Computed values

cubic Laves phase TiCo2 | AM05 (remark: without LO-TO splitting) | top zone-centre optical mode 396 cm-1
BaCa2Zn2 in Cmmm | HSE06 (remark: without LO-TO splitting) | top zone-centre optical mode 169 cm-1
Pd4CuSi3 in P4/mmm, no. 123 | PET-MAD-S 1.6 (machine-learned potential) (remark: without LO-TO splitting) | top zone-centre optical mode 285 cm-1
TiAgAu in I4mm, no. 107 | r²SCAN (remark: without LO-TO splitting) | top zone-centre optical mode 223 cm-1
CaAg2GeS4 in I222, no. 23 | HSE06 (remark: without LO-TO splitting) | top zone-centre optical mode 393 cm-1
Rb6OTe2 in Fm-3m, no. 225, same cell size and shape as Cs6OTe2 | r²SCAN+D3(BJ)-ATM (remark: without LO-TO splitting) | top zone-centre optical mode 280 cm-1
KGeP in R3m, no. 160 | LDA (remark: without LO-TO splitting) | top zone-centre optical mode 359 cm-1
Y3Ru2In in P4/mmm, no. 123, +2% biaxial strain parallel to (110), zero out-of-plane strain | HSE06 (remark: without LO-TO splitting) | top zone-centre optical mode 210 cm-1
Ca2SnO4 in Pbam, no. 55 | HISS (remark: without LO-TO splitting) | top zone-centre optical mode 666 cm-1
Li2CuGaF6 in C2/m, no. 12 | GGA-PBEsol (remark: without LO-TO splitting) | top zone-centre optical mode 576 cm-1
Rh2PdSi2 in P4/mbm | HSE06 (remark: without LO-TO splitting) | top zone-centre optical mode 459 cm-1
CdPbF6 in R-3, no. 148 | GGA-PBEsol (remark: without LO-TO splitting) | top zone-centre optical mode 521 cm-1
Ba2YZrO6 in C2/m, +2.4% biaxial strain in the (001) plane, other dimensions held | MACE-MPA-0 (machine-learned potential) (remark: without LO-TO splitting) | top zone-centre optical mode 628 cm-1
Ga2AlN2As in Cm, no. 8 | r²SCAN (remark: without LO-TO splitting) | top zone-centre optical mode 655 cm-1
LaAgOSe in P4/nmm, -2% uniaxial strain along [001] | HSE06 (remark: without LO-TO splitting) | top zone-centre optical mode 438 cm-1
GeAsSe in Pnna, no. 52, (001) in-plane biaxial strain of +3% | rVV10 (remark: without LO-TO splitting) | top zone-centre optical mode 282 cm-1
MgScNO in P4/mmm, no. 123, 2.5 GPa | PET-OMAD-S (machine-learned potential) (remark: without LO-TO splitting) | top zone-centre optical mode 554 cm-1
BiRhI6 in C2, no. 5, uniaxially strained by -2.25% along [100], zero transverse strain | HSE06+D3(BJ) (remark: without LO-TO splitting) | top zone-centre optical mode 217 cm-1
Ag2Fe2SeTe3 in C2 | r²SCAN (remark: not the ground state; without LO-TO splitting) | top zone-centre optical mode 241 cm-1
scheelite-type CaMoO4 in I4_1/a, no. 88, (110) in-plane biaxial strain of -0.5% | r²SCAN (remark: without LO-TO splitting) | top zone-centre optical mode 896 cm-1; vs experiment: unstrained CaMoO4 (I41/a): highest zone-centre phonon = 877 cm⁻¹ (Raman spectroscopy)
Hg2Pb2AsP2Sb in C2, no. 5, same cell size and shape as Cd2Pb2AsP2Sb | PET-MAD-S 1.6 (machine-learned potential) (remark: without LO-TO splitting) | top zone-centre optical mode 270 cm-1
YRu in Pm-3m, no. 221 | HSE06 (remark: without LO-TO splitting) | top zone-centre optical mode 168 cm-1
BaIn2 in Fd-3m | GGA-PBEsol (remark: without LO-TO splitting) | top zone-centre optical mode 155 cm-1
Ti3Se5Te in P3m1 | r²SCAN+D3(BJ) (remark: without LO-TO splitting) | top zone-centre optical mode 322 cm-1
MgB2SeS3 in Cm, no. 8 | HSE06 (remark: without LO-TO splitting) | top zone-centre optical mode 805 cm-1
Ba2SrSc in Pmmm, no. 47 | GGA-PBEsol (remark: without LO-TO splitting) | top zone-centre optical mode 121 cm-1
BaLaIr in P3m1, no. 156 | HSE06 (remark: without LO-TO splitting) | top zone-centre optical mode 133 cm-1
AuPbAs in P3m1, no. 156 | GGA-PBEsol (remark: without LO-TO splitting) | top zone-centre optical mode 176 cm-1
SnSTe in C2/m, +1.6% biaxial strain in the (100) plane, other dimensions held | rVV10 (remark: without LO-TO splitting) | top zone-centre optical mode 245 cm-1
LiSrCuF6 in P312, no. 149, uniaxially strained by +1.5% along [1-100] | SevenNet-0 (machine-learned potential) (remark: without LO-TO splitting) | top zone-centre optical mode 436 cm-1
MgRhZn in Amm2 | HSE06 (remark: without LO-TO splitting) | top zone-centre optical mode 329 cm-1
HfZrS3Te in P3m1 | optB88-vdW (remark: without LO-TO splitting) | top zone-centre optical mode 324 cm-1